Simulation summary

## beta-Ge3N4, Ge-site Se, 1 in 18
GGA-PBEsol results
computed widest gap in the density of states around EF: 1.229 eV
computed gap between the highest occupied and lowest unoccupied levels: 1.229 eV

## S3Ti2V (space group P6_322)
GGA-PBEsol results
atomic volume: 13.8 Å^3/atom

## Ca4InPd (space group C2/c), (001)-oriented surface, 8.4 Å film
HSE06 hybrid DFT results
N(E) within ~0.2 eV of EF: 0.510 states/eV per atom

## As4Sc5Se (space group Immm), (010)-oriented surface, 5.4 Å film
BEEF-vdW results
work function φ: 3.86 eV

## Ag2Co3Cu2 (space group R3m), Cu-site Ni (site 2 of 2), 12.5% Ni
GGA-PBEsol results
N(E) within ~0.4 eV of EF: 0.818 states/eV per atom
spin polarisation near the Fermi level: -56.76 %
net μ_spin per cell: 19.86 μ_B
largest single-site spin moment (m_max): 1.726 μ_B

## AsScTeY (space group R3m), (11-20)-oriented surface, 10.0 Å film
optPBE-vdW results
work function φ: 3.74 eV

## Co6Fe3Ni4Pd2 (space group Cm)
EAM (force field) results
remark: doubtful
ΔE_mix vs. R3m FeCo2Ni2 and R3m FeCo2Pd2: 11.38 meV/atom

## HfSe4Zr (space group Pc)
WC results
directionally averaged hole effective mass (harmonic mean): 0.273 m_0
ΔE_mix vs. Pca21 ZrSe2 and Pca21 HfSe2: 0.652 meV/atom

## In3Ru, (100) film, about 7 Å thick
BEEF-vdW results
work function φ: 4.20 eV

## CaCsI3 (space group Cmcm), I-site Br (5-fold site), 1 in 18
MACE-MPA-0 (machine-learned potential) results
ΔE_sub: -0.55 eV

## InS (space group Pnnm), In-site Ti, 25% Ti
TASK results
net μ_spin per cell: 1 μ_B
largest single-site spin moment (m_max): 0.841 μ_B

## Cl6Cs2Ru (space group Fm-3m), (110)-oriented surface, 3.6 Å film
HSE06 hybrid DFT results
EA: 4.90 eV

## Au2Ga2Sn (space group P63/mmc), (0001) surface, 6.4 Å film
r2SCAN meta-GGA results
average nearest-neighbor distance ⟨dNN⟩: 2.653 Å
z_max − z_min of the slab's atomic positions: 4.656 Å
closest atom–atom distance: 2.583 Å

## Al8MgNi4 (space group C2/m), neutral antisite Mg on the Ni sublattice, 26-atom cell
r2SCAN meta-GGA results
N(E) within ~0.4 eV of EF: 0.283 states/eV per atom

## Ba3LaMg4 (space group P4/mmm), (110)-oriented surface, 11.7 Å film
HSE06 hybrid DFT results
remark: doubtful: it includes the strain energy of another functional's geometry
γ_surf: 0.50 J m-2

## CdInLiTe3 (space group P1)
GGA-PBEsol results
arithmetic mean of the Voigt and Reuss shear moduli: 11.22 GPa
Hill Young's modulus EH: 29.85 GPa
Poisson's ratio νH in the Hill approximation: 0.330
polycrystalline longitudinal elastic wave velocity vl: 2.919 km s⁻¹
transverse acoustic velocity vT in polycrystalline form: 1.470 km s⁻¹
elastic-constant Debye temperature TD: 153.2 K

## Cd2S5TeZn4 (space group P3)
DFT-LDA results
remark: doubtful: it includes the strain energy of another functional's geometry
E_f: -0.66 eV per atom

## Ti3Te (space group Pm-3m), (111) surface, 11.8 Å film
r2SCAN+SOC results
work function φ: 3.84 eV

## CrCsP2S7 (space group C2), S-site As (site 1 of 4), 1 in 28
DFT-LDA results
remark: doubtful
net μ_spin per cell: 11 μ_B
largest single-site spin moment (m_max): 3.126 μ_B

## HfO3Pb (space group Ima2)
DD-RSH-CAM results
computed band gap Eg: 3.94 eV
lab value: HfO3Pb (perovskite, Pbam): band gap 3.4 eV (optical measurement)

## GeVZr (space group I4/mmm), (001)-oriented surface, 14.4 Å film
r2SCAN+rVV10 results
γ_surf: 2.03 J m-2

## MnSe4Y2 (space group Fd-3m), neutral interstitial Cu atom, 28-atom cell
GGA-PBEsol results
remark: doubtful: the moment doesn't fit the electron count, so bands are partly filled on this k-mesh
net μ_spin per cell: 19.32 μ_B
largest single-site spin moment (m_max): 4.199 μ_B

## Rh2SnY (space group P6_3/mmc), neutral antisite Rh on the Y sublattice, 32-atom cell
GGA-PBEsol results
N(E) within ~0.4 eV of EF: 0.745 states/eV per atom

## InSe4Y8 (space group I4/m), (101)-oriented surface, 11.3 Å film
r2SCAN meta-GGA results
N(E) within ~0.2 eV of EF: 0.695 states/eV per atom